ScAu2BO4 (I-4)
functional: GGA-PBEsol
formation energy: -1.5 eV per atom

Pd3Mg2Si (R-3m)
functional: GGA-PBEsol
D(E) averaged from about 0.4 eV below to about 0.4 eV above EF: 0.266 states/eV per atom

1T-TiTe2 (P-3m1), +1% uniaxial strain along [1-100]
functional: DFT-LDA
lowest zone-centre optic mode frequency (negative when imaginary): 103.3 1/cm

post-aragonite SrCO3 (Pmmn)
functional: GGA-PBEsol
formation energy: -2.3 eV per atom
experiment: SrCO3 (strontianite, Pnma): formation enthalpy -1218.7 kJ/mol (298 K)

Co3N (P6322)
functional: PBEsol+SOC
net magnetic moment μ: 0.7 μB per atom

PbNa2GeTe2Se2 (Fmm2)
functional: GGA-PBEsol
remark: doubtful
static dielectric constant: 30

CuSrSF (P4/nmm)
functional: DD-RSH-CAM
calculated Eg^dir: 3.958 eV
experiment: band gap 3.1 eV

CuNi2Pt3 (P4/mmm)
functional: PET-OMat-S (machine-learned potential)
shear modulus (VRH average): 75.62 GPa
Hill Young's modulus EH: 201.7 GPa
second-order elastic constant C11: 330.1 GPa
second-order elastic constant C12: 132.6 GPa
second-order elastic constant C13: 165.5 GPa
second-order elastic constant C33: 243.3 GPa

gahnite (Al2ZnO4), -2.25% uniaxial strain along [111]
functional: mBEEF
strain energy Es: 5.689 meV atom⁻¹
uniaxial stress (+ tensile, − compressive): -8.538 GPa

CuAuAl4 (I422), on the lattice of Mg4AuCu
functional: r2SCAN meta-GGA
remark: without LO-TO splitting
highest phonon wavenumber at q = 0 (without LO–TO splitting): 203 1/cm

CuGaSiSe4 (I-4)
functional: PET-OMAD-S (machine-learned potential)
remark: without LO-TO splitting
highest phonon wavenumber at q = 0 (without LO–TO splitting): 406 1/cm

Zn2NaKP2 (P4mm)
functional: HSE06 hybrid DFT
lowest zone-centre optic mode frequency (negative when imaginary): 107.5 1/cm